When unstrained CdTe (F-43m) is measured, the highest zone-centre phonon is 141 cm⁻¹ (Raman scattering). Stillinger-Weber (force field) predicts that wurtzite CdTe (P63mc) (+3% biaxial strain in the (0001) plane) (remark: without LO-TO splitting) has a highest Γ-point phonon frequency of 164 cm^-1.

r2SCAN+rVV10 gives monoclinic Sn5CdS6 (Pm) (under biaxial strain of -0.75% in the (010) plane) a directional harmonic mean hole mass ⟨1/m_h*⟩⁻¹ of 0.302 m_e, an energy difference ΔE with respect to the unstrained lattice of 0.519 meV/atom and an avg. in-plane stress (+ = tension) of -0.470 GPa.

DFT-LDA gives monoclinic CrMo2Zr (P2/m) a calculated band gap of 0.00 eV.

WC predicts that trigonal GaCu2ScO4 (P-3m1) has a ΔH_f of -1.96 eV/atom.

DFT-LDA gives tetragonal GaMg4Ni5 (P4/m) an electronic density of states near the Fermi level (within about 0.2 eV) of 0.596 states/eV per atom.

Experiment gives FeB4 (Pnnm) a volume of 7.28 Å³/atom (diffraction). PET-OMAD-S (machine-learned potential) predicts that oP10-FeB4 has a V/N of 7.0 Å^3/atom.

GGA-PBE predicts that fluorite-type PtGa2 (Fm-3m) (on the lattice of PtAl2) has an electronic density of states near the Fermi level (within about 0.2 eV) of 0.369 states/eV per atom and a ⟨v_F⟩ of 10.84 10⁵ m/s.

MS2 predicts that an ultrathin sheet of WTaTe4 (under an in-plane biaxial strain of -1%) has an electronic density of states near the Fermi level (within about 0.2 eV) of 0.666 states/eV per atom, an energy difference ΔE with respect to the unstrained lattice of 2.722 meV/atom and an avg. in-plane σ_2D (tension > 0) of -1.071 N/m.